{"formula": "ZnSe", "sg": "P63mc", "case": "on the lattice of ZnS", "xc": "DFT-r2SCAN", "theoretical smallest valence-to-conduction band gap at the same k-point [eV]": 2.636, "measured": "unstrained ZnSe (wurtzite, P63mc): band gap = 2.83 eV"}
{"formula": "BiSeI", "sg": "Pnma", "xc": "DFT-r2SCAN", "theoretical smallest valence-to-conduction band gap at the same k-point [eV]": 1.838, "measured": "BiSeI (Pnma): smallest direct gap = 1.39 eV (film, room-temperature photoluminescence peak)"}
{"formula": "monoclinic ordered Al₀.₆In₀.₄P₀.₆Sb₀.₄", "sg": "Cm, no. 8", "case": "on the lattice of Al3In2As3Sb2", "xc": "DFT-PBEsol", "theoretical smallest valence-to-conduction band gap at the same k-point [eV]": 0.573}
{"formula": "cubic AgYCs₂F₆", "sg": "Fm3̄m, no. 225", "case": "+4.5% biaxial strain in the (110) plane, other dimensions held", "xc": "DFT-r2SCAN", "theoretical smallest valence-to-conduction band gap at the same k-point [eV]": 4.082}
{"formula": "monoclinic Y₄AsO₄Cl", "sg": "P2/m, no. 10", "case": "+0.5% uniaxial strain along [010]", "xc": "DFT-r2SCAN", "theoretical smallest valence-to-conduction band gap at the same k-point [eV]": 1.623}
{"formula": "trigonal Ga₆P₅As", "sg": "P3m1, no. 156", "case": "+4.5% shear strain between [0001] and [1-100]", "xc": "PBE0@PBE", "theoretical smallest valence-to-conduction band gap at the same k-point [eV]": 2.460}
{"formula": "P-AuBr", "case": "-0.75% uniaxial strain along [100]", "xc": "revPBE+D3(BJ)", "theoretical smallest valence-to-conduction band gap at the same k-point [eV]": 1.689}
{"formula": "trigonal ordered Ga₀.₆₂₅Sc₀.₃₇₅N", "sg": "P3m1, no. 156", "xc": "revPBE", "theoretical smallest valence-to-conduction band gap at the same k-point [eV]": 2.177}
{"formula": "monoclinic ordered LiTa₀.₅Nb₀.₅O₃", "sg": "C2, no. 5", "case": "+1% uniaxial strain along [010]", "xc": "PBE0@PBE", "theoretical smallest valence-to-conduction band gap at the same k-point [eV]": 6.543}
{"formula": "orthorhombic PbRb₂O₃", "sg": "Cmc2₁, no. 36", "xc": "HSE06@PBE", "theoretical smallest valence-to-conduction band gap at the same k-point [eV]": 2.671}
{"formula": "cubic double perovskite BiNaCs₂I₆", "case": "-0.75% biaxial strain in the (111) plane", "xc": "HSE06@PBE", "theoretical smallest valence-to-conduction band gap at the same k-point [eV]": 3.232}
{"formula": "GeSi2O6", "sg": "C2", "case": "-4.5% biaxial strain in the (001) plane", "xc": "HSE06@PBE", "theoretical smallest valence-to-conduction band gap at the same k-point [eV]": 6.912}
{"formula": "15R-SiC", "xc": "PW91", "theoretical smallest valence-to-conduction band gap at the same k-point [eV]": 3.267, "measured": "SiC (3C, F-43m): smallest direct gap = 5.8 eV (X5v-X1c critical point transition, assigned with band calculation, reflectivity)"}
{"formula": "Ge2As2Te5", "sg": "P-3m1", "case": "+2.4% biaxial strain in the (0001) plane, other dimensions held", "xc": "rVV10", "theoretical smallest valence-to-conduction band gap at the same k-point [eV]": 0.391}
{"formula": "α-GeS", "xc": "HSE06@PBE", "theoretical smallest valence-to-conduction band gap at the same k-point [eV]": 1.773, "measured": "smallest direct gap = 1.6 eV (single crystal, room-temperature absorption)"}
{"formula": "LiI", "sg": "Fm-3m", "case": "-3% biaxial strain in the (001) plane, other dimensions held", "xc": "GW (G₀W₀@PBE)", "theoretical smallest valence-to-conduction band gap at the same k-point [eV]": 6.333, "measured": "unstrained LiI (Fm-3m): band gap = 6.0 eV"}
{"formula": "ZrSSe", "case": "atomically thin sheet", "xc": "PBEsol+SOC", "theoretical smallest valence-to-conduction band gap at the same k-point [eV]": 0.431}
{"formula": "rhombohedral TiMgO₃", "sg": "R3̄, no. 148", "case": "on the lattice of MgSiO3", "xc": "HSE06+D3(BJ)", "theoretical smallest valence-to-conduction band gap at the same k-point [eV]": 5.637, "measured": "unstrained TiMgO3 (R-3): band gap = 3.7 eV (298 K)"}
{"formula": "ScLuO3", "sg": "P3m1", "xc": "DFT-HSE06", "theoretical smallest valence-to-conduction band gap at the same k-point [eV]": 5.820}
{"formula": "YNbO4", "sg": "P21", "case": "-1.6% biaxial strain in the (100) plane", "xc": "GW (G₀W₀@PBE)", "theoretical smallest valence-to-conduction band gap at the same k-point [eV]": 4.013, "measured": "unstrained YNbO4 (C2/c): band gap = 4.4 eV (transmittance)"}
{"formula": "monoclinic ordered BiScSe₁.₅Te₁.₅", "sg": "Cm, no. 8", "xc": "PBE+D3(BJ)", "theoretical smallest valence-to-conduction band gap at the same k-point [eV]": 0.406}
{"formula": "monoclinic ordered Ga₀.₇₅Al₀.₂₅As", "sg": "Cm, no. 8", "case": "+0.5% biaxial strain in the (001) plane", "xc": "HSE06@PBE", "theoretical smallest valence-to-conduction band gap at the same k-point [eV]": 1.432, "measured": "Ga0.75Al0.25As (alloy, F-43m): band gap = 1.81 eV (film, 300 K, direct, reflectivity)"}
{"formula": "rhombohedral ordered Mg₀.₅Zn₀.₅O", "sg": "R3m, no. 160", "case": "+0.8% biaxial strain in the (0001) plane", "xc": "HSE06@PBE", "theoretical smallest valence-to-conduction band gap at the same k-point [eV]": 3.312, "measured": "Mg0.5Zn0.5O (alloy, P63mc): band gap = 4.5 eV (film)"}
{"formula": "monoclinic ordered ZrSe₁.₅Te₀.₅", "sg": "Cm, no. 8", "case": "+0.5% biaxial strain in the (100) plane", "xc": "r2SCAN+D3(BJ)", "theoretical smallest valence-to-conduction band gap at the same k-point [eV]": 0.243}
{"formula": "rhombohedral ZnGaInO₄", "sg": "R3m, no. 160", "case": "+2.4% biaxial strain in the (0001) plane, other dimensions held", "xc": "DFT-HSE06", "theoretical smallest valence-to-conduction band gap at the same k-point [eV]": 2.597, "measured": "unstrained ZnGaInO4 (R-3m): band gap = 3.27 eV (powder, optical gap)"}
{"formula": "trigonal ordered CdSe₀.₅Te₀.₅", "sg": "P3m1, no. 156", "case": "at 8 GPa", "xc": "HSE06@PBE", "theoretical smallest valence-to-conduction band gap at the same k-point [eV]": 1.171}
{"formula": "monoclinic ordered MoTe₁.₇₅S₀.₂₅", "sg": "Cm, no. 8", "case": "-3% biaxial strain in the (001) plane", "xc": "rev-vdW-DF2", "theoretical smallest valence-to-conduction band gap at the same k-point [eV]": 0.767}
{"formula": "tetragonal SnF₂", "sg": "P4₁2₁2, no. 92", "case": "-1.6% uniaxial strain along [100]", "xc": "DFT-HSE06", "theoretical smallest valence-to-conduction band gap at the same k-point [eV]": 4.962}
{"formula": "rhombohedral GaBP₂", "sg": "R3m, no. 160", "xc": "HSEsol", "theoretical smallest valence-to-conduction band gap at the same k-point [eV]": 2.057}
{"formula": "KScZr2O6", "sg": "P4/mmm", "xc": "DFT-HSE06", "theoretical smallest valence-to-conduction band gap at the same k-point [eV]": 3.437}
{"formula": "tetragonal AlGa₂P₃", "sg": "I4̄m2, no. 119", "xc": "DFT-r2SCAN", "theoretical smallest valence-to-conduction band gap at the same k-point [eV]": 2.079}
{"formula": "sphalerite (ZnS)", "case": "+1% uniaxial strain along [110], other dimensions held", "xc": "HSE06@PBE", "theoretical smallest valence-to-conduction band gap at the same k-point [eV]": 3.080, "measured": "ZnS (sphalerite, F-43m): band gap = 3.8 eV (p-type)"}